DFT results

CaSnGeP2 (R3m) by r2SCAN+rVV10 => volume per atom 22.3 Å^3/atom
Zn$_2$SnSiN$_4$ (Pmn2$_1$) by DFT (PBEsol) => volume per atom 11.7 Å^3/atom
BeZnTeSe (Pmc2$_1$) by PBEsol+D3(BJ) => volume per atom 21.3 Å^3/atom
Ca$_2$Ni$_2$Ga$_3$ (C2/m) by DFT (r2SCAN) => volume per atom 18.2 Å^3/atom
K$_4$Cu$_2$AsSb (Amm2) by DFT (r2SCAN) => volume per atom 30.1 Å^3/atom
LiBa2CuP2 (P-6m2) by DFT (PBEsol) => volume per atom 23.4 Å^3/atom
Ir$_2$CoPt (P4mm) by PET-OMat-S (machine-learned potential) => volume per atom 13.9 Å^3/atom
LaAuS$_2$ (R-3m) by DFT (PBEsol) => volume per atom 30.5 Å^3/atom
HfCu$_3$ (Pmmn) by DFT (PBEsol) => volume per atom 13.7 Å^3/atom
Ni$_4$Au$_2$Ag$_3$ (C2/m) by DFT (PBEsol) => volume per atom 13.9 Å^3/atom
CoNi3Cu3 (R3m) by EAM (force field) => volume per atom 11.3 Å^3/atom
Mg$_2$Ga (P-62m) by DFT (PBEsol) => volume per atom 19.9 Å^3/atom; vs experiment: Mg2Ga (P-62c): volume = 20.15 Å³/atom (diffraction)
LaBiO$_2$Te (P2$_1$/m) by DFT (PBEsol) => volume per atom 22.6 Å^3/atom
Fr$_2$WOCl$_5$ (I4mm) by PET-MAD-S 1.6 (machine-learned potential) => volume per atom 29.8 Å^3/atom
rock-salt SrS (Fm-3m) by vdW-DF => volume per atom 29.0 Å^3/atom; vs experiment: volume = 27.14 Å³/atom (diffraction)
Ca3HfTi2Ir3Ga3 (Imm2) by r2SCAN+SOC => volume per atom 16.9 Å^3/atom
CrIr (P-6m2) by DFT (r2SCAN) => volume per atom 12.9 Å^3/atom
In$_2$GaAlAs$_4$ (Amm2) by DFT (PBEsol) => volume per atom 25.4 Å^3/atom
Cu$_2$HgGeTe$_2$S$_2$ (Pmn2$_1$) by DFT (PBEsol) => volume per atom 23.7 Å^3/atom
W4Mo (I4/m) by r2SCAN+rVV10 => volume per atom 15.7 Å^3/atom
Cu3ScIn2O6 (C2/m) by hybrid DFT (HSE06) => volume per atom 13.4 Å^3/atom
Ti$_3$Ni$_4$Ge$_2$Si$_2$ (Immm) by DFT (r2SCAN) => volume per atom 13.2 Å^3/atom
Cu$_2$RhAl$_3$ (P4/mmm) by DFT (r2SCAN) => volume per atom 13.0 Å^3/atom
Zn$_8$N$_4$H$_3$F (C222) by DFT (r2SCAN) => volume per atom 10.5 Å^3/atom
MnNi$_3$ (I4/mmm) by DFT (PBEsol) => volume per atom 10.7 Å^3/atom; vs experiment: MnNi3 (Pm-3m): volume = 11.60 Å³/atom (diffraction)
Ca$_2$Hg$_2$Zn$_3$S$_7$ (Cm) by hybrid DFT (HSE06) => volume per atom 24.5 Å^3/atom
In6P5As (C2) by SevenNet-l3i5 (machine-learned potential) => volume per atom 26.9 Å^3/atom
Ba2BiSbO6 (R-3) by SevenNet-0 (machine-learned potential) => volume per atom 16.3 Å^3/atom; vs experiment: volume = 15.66 Å³/atom (diffraction)
Cd$_6$SnO$_8$ (Fm-3m) by SevenNet-l3i5 (machine-learned potential) => volume per atom 14.4 Å^3/atom
Hf$_2$CoSn (P2$_1$/m) by DFT (r2SCAN) => volume per atom 19.4 Å^3/atom
ZrTiS$_2$Se$_2$ (P2/m) by r2SCAN+D3(BJ) => volume per atom 22.3 Å^3/atom
InAl$_3$GaP$_3$As$_2$ (Cm) by hybrid DFT (HSE06) => volume per atom 22.4 Å^3/atom